First-principles data

## monoclinic Cd4ZnHgSe6 (space group Cm)
HSE06 results
mean atomic volume: 28.0 A^3/atom

## cubic Sr2AlVO6 (space group Fm-3m)
N12 results
mean atomic volume: 10.7 A^3/atom

## CuHg2AlSeS3 (space group Cm)
r²SCAN results
mean atomic volume: 22.7 A^3/atom

## Sc2Si (space group Cmcm)
PBEsol results
mean atomic volume: 19.8 A^3/atom

## tetragonal Mg5Y3 (space group I4/mmm)
PBEsol results
mean atomic volume: 25.4 A^3/atom

## trigonal LaPtBiO6 (space group P312)
HSE06 results
mean atomic volume: 14.5 A^3/atom

## trigonal LaZrZn2Sb2 (space group P-3m1)
PBEsol results
mean atomic volume: 22.4 A^3/atom

## sphalerite zinc monoselenide
LDA results
mean atomic volume: 21.5 A^3/atom
experimental value: volume 22.76 Å³/atom (diffraction)

## rhombohedral Ag2Si (space group R-3m)
MACE-MPA-0 (machine-learned potential) results
mean atomic volume: 17.7 A^3/atom

## In3Ga2AsP4 (space group R3m)
r²SCAN results
mean atomic volume: 24.1 A^3/atom

## tetragonal BaPtAl6 (space group P4/mmm)
SOGGA results
mean atomic volume: 20.2 A^3/atom

## hexagonal SrLiAs (space group P-6m2)
r²SCAN results
mean atomic volume: 24.1 A^3/atom
experimental value: SrLiAs (Pnma): volume 23.13 Å³/atom (295 K, diffraction)